MnAs$_2$ in Pnnm
functional: r2SCAN
magnetic moment: 0.00 μB per atom

Sc$_2$FeRh(111) surface in Fm-3m
functional: r2SCAN
surface energy: 1.63 J/m²

Ba$_5$CAs$_2$ in P1
functional: r2SCAN
formation energy: -0.85 eV per atom

TaCo$_3$ in I4/mmm
functional: r2SCAN
volume: 12.1 Å³ per atom
observed: TaCo3 (Pm-3m): volume 12.36 Å³/atom (diffraction)

Li$_2$Fe$_3$N$_3$ in P1
functional: r2SCAN
bulk modulus: 116 GPa

Na2Ti4OsVO14 in R3m, #160
functional: r2SCAN+U
formation energy: -2.58 eV per atom

AlOsO4 in I41md
functional: r2SCAN
formation energy: -2.02 eV per atom

NiMoN2 in P63/mmc
functional: r2SCAN
shear modulus: 73 GPa
Young's modulus: 199 GPa

Cu2Ni2O5 in C2/m
functional: r2SCAN+U
largest atomic moment: 1.58 μB
magnetisation: 0.13 T
size of the spin polarisation at Fermi level: 100 %

BiCu3SnS4 in P-42m
functional: r2SCAN+rVV10
formation energy: -0.17 eV per atom

rhombohedral Al4C3 in R-3m, (0001) surface
functional: r2SCAN
surface energy: 1.22 J/m²

Rh$_2$P(110) surface in Fm-3m
functional: r2SCAN
work function: 4.80 eV

SnGeSi$_2$ in R32, NSP calculation
functional: r2SCAN
volume: 24.8 Å³ per atom

VWN$_3$ in P3m1
functional: r2SCAN
formation energy: -0.68 eV per atom

LuFe$_2$SiC in Cmcm
functional: r2SCAN
formation energy: -0.45 eV per atom

GeMo$_2$O$_7$ in P2$_1$/c
functional: r2SCAN+rVV10
volume: 10.7 Å³ per atom

Ba$_2$AgTaO$_5$ in Cmcm
functional: r2SCAN
volume: 15.9 Å³ per atom

Ca$_2$MnRuO$_6$ in P2$_1$/c
functional: r2SCAN
density: 5.05 g/cm³
energy above competing phases: -1 meV/atom
cohesive energy: 5.43 eV/atom
states at Fermi level: 0.17 per eV per atom

TaVSbTe$_6$ in P-1
functional: r2SCAN+rVV10
remark: the magnetic order is undecided
magnetic moment: 0.22 μB per atom

Fe6Al2C in Fm-3m
functional: PBEsol
volume: 10.7 Å³ per atom

BaGa12O19 in P63mc, (10-10) surface
functional: r2SCAN
surface energy: 1.67 J/m²

Cs10MoAs14O3SI2 in P1, (011) surface
functional: r2SCAN+rVV10
remark: perhaps lowered by a distortion
surface energy: 0.22 J/m²

Zn2ZrGeN4 in P-3m1
functional: r2SCAN
volume: 11.4 Å³ per atom

RhGa$_3$P$_2$ in Cm
functional: PET-MAD, harmonic, on a structure that the potential relaxed and DFT didn't
lowest optical phonon at Γ (negative if imaginary) by a learned potential: 13 cm⁻¹
highest phonon at Γ without the LO shift by a learned potential: 407 cm⁻¹
lowest phonon among the waves that double the cell (negative if imaginary) by a learned potential: 6 cm⁻¹
most imaginary phonon (negative, or 0 if there is none) by a learned potential: 0 cm⁻¹
top of the phonon spectrum by a learned potential: 407 cm⁻¹
mean phonon frequency by a learned potential: 212 cm⁻¹

MnTiGeO6 in Pmn21
functional: r2SCAN+U
calculated band gap: 1.53 eV

TaSiO$_4$ in C2
functional: r2SCAN
remark: the magnetic order is undecided
largest atomic moment: 0.07 μB
magnetisation: 0.02 T
size of the spin polarisation at Fermi level: 12 %
lead of parallel spins over the best other order: 2 meV per magnetic atom

Ag2TeS3 in Cc
functional: r2SCAN+rVV10
volume: 22.6 Å³ per atom
observed: volume 22.90 Å³/atom (diffraction)

InGaGe$_2$Te in Imma
functional: r2SCAN+rVV10
volume: 27.9 Å³ per atom

TiSi in Cmcm
functional: r2SCAN
magnetic moment: 0.00 μB per atom

V$_3$Si$_4$O$_{10}$F$_2$ in C2/m
functional: r2SCAN+rVV10
volume: 11.9 Å³ per atom

AgMo2O2(PO4)(P2O7) in P21/c
functional: r2SCAN+U
density: 3.98 g/cm³
energy above competing phases: -6 meV/atom

Sn$_3$Ge$_5$ in Aem2
functional: r2SCAN
formation energy: 0.03 eV per atom